Zr3Ti3Ta2N2 (space group Fmmm)
functional: rev-vdW-DF2
enthalpy of formation: -0.77 eV/atom

SeO2 (selenium dioxide) (space group Pmc2_1, orthorhombic), under 2 GPa
functional: TASK
computed minimum vertical band gap: 5.003 eV

Co7Cu (space group Fm-3m), on the lattice of Pd7Cu
functional: GGA-PBEsol
elastic tensor component C44: 38.46 GPa
largest single-site spin moment (m_max): 1.858 μ_B
isotropic Poisson ratio (VRH): 0.138
polycrystalline P-wave velocity: 3.071 km/s
isotropic aggregate VS: 1.990 km/s
elastic-constant Debye temperature TD: 268.4 K

ytterbium ruthenium selenide (YbRuSe3) (space group Pnma, orthorhombic)
functional: SevenNet-0 (machine-learned potential)
remark: doubtful: it relaxed to a cell whose proportions differ from the given one's by over 8%
cell volume per atom: 20.1 Å³/atom

ordered Mg0.25Cd0.75S0.5Se0.5 (space group R3m, rhombohedral)
functional: PET-MAD-S 1.6 (machine-learned potential)
bulk modulus B: 72 GPa

Cs2TiCl2Br4 (space group I4/mmm, tetragonal)
functional: v2-sregTM
remark: doubtful
reciprocal of the direction-averaged inverse hole effective mass: 1.258 m0

C6H8N8O8 (space group C2/m, monoclinic), under 1.5 GPa
functional: r²SCAN+D3(BJ)
conduction-band effective mass: 1.44 m0

SnGe5S2Se4 (space group C2/m)
functional: PET-MAD-S 1.6 (machine-learned potential)
enthalpy of formation: -0.20 eV/atom

CdS (cadmium sulfide) (space group P6_3mc, hexagonal), P63mc before relaxation
functional: GGA-PBEsol
remark: without LO-TO splitting
ω_max(Γ): 297 1/cm
expt.: CdS (F-43m): highest zone-centre phonon = 246 cm⁻¹ (film, 4.1 nm, 100 K, in situ resonant Raman)

nickel indium tin antimonide (Ni4InSn2Sb) (space group I4/mmm, tetragonal)
functional: LDA
D(E) averaged from about 0.2 eV below to about 0.2 eV above EF: 0.628 states/eV per atom

C18H18Cl2N2O2 (space group P-1, triclinic), biaxially strained by -2% in the (010) plane
functional: HSE06+D3(BJ)
computed band gap: 3.79 eV

HfCuGa2 (space group Cmcm), at 4 GPa
functional: optB88-vdW
D(E) averaged from about 0.2 eV below to about 0.2 eV above EF: 0.450 states/eV per atom

NbC (niobium carbide) (space group P-6m2, hexagonal)
functional: r²SCAN
volumetric mass density: 7.508 g cm⁻³
mean distance to the closest neighbouring atom: 2.274 Å
unit cell dimension a: 3.059 Å
lattice constant c: 2.863 Å
⟨d⟩ from the Nb site to its 6 NNs: 2.274 Å
expt.: NbC (Fm-3m): density = 7.78 g/cm³ (theoretical density)

C40 chromium disilicide, [0001] axis strained uniaxially by -1%
functional: GGA-PBEsol
computed band gap: 0.33 eV
expt.: unstrained CrSi2 (P6222): band gap = 0.3 eV (approximate value)

LuPo (space group R-3m)
functional: AM05+U
D(E) averaged from about 0.4 eV below to about 0.4 eV above EF: 0.603 states/eV per atom

M'-erbium tantalate
functional: HSE
computed band gap: 5.69 eV

ordered Sn0.25Ge0.75Te (space group Pmmm, orthorhombic)
functional: mBJ
computed band gap: 0.00 eV

Ba-Co-Sn compound BaCoSn3 (space group I4mm, tetragonal)
functional: GGA-PBEsol
D(E) averaged from about 0.2 eV below to about 0.2 eV above EF: 0.489 states/eV per atom

TaNbVWTe8 (space group Cm, monoclinic), biaxially strained by +1.5% in the (100) plane
functional: LDA
computed band gap: 0.00 eV

As2O2Te (space group I4/mmm, tetragonal)
functional: HSE
enthalpy of formation: -0.24 eV/atom

ordered W0.5Mo0.5S2 (space group Cmm2, orthorhombic)
functional: rSCAN
computed minimum vertical band gap: 1.787 eV
expt.: W0.5Mo0.5S2 (alloy, P63/mmc): smallest direct gap = 1.85 eV (photoluminescence)

PdCo3SiGe3 (space group Cm, monoclinic), biaxially strained by -0.8% in the (100) plane
functional: r²SCAN
unit cell dimension a: 11.74 Å
lattice parameter b: 3.561 Å
lattice constant c: 5.388 Å
volumetric mass density: 8.213 g cm⁻³
mean distance to the closest neighbouring atom: 2.313 Å
min. Co–1NN distance: 2.215 Å

Nb2CrRh (space group P4/mmm)
functional: r²SCAN
D(E) averaged from about 0.2 eV below to about 0.2 eV above EF: 0.717 states/eV per atom
Fermi velocity averaged over the Fermi surface: 3.859 10⁵ m/s

HfPd2Co (space group P4/mmm)
functional: LDA
computed band gap: 0.00 eV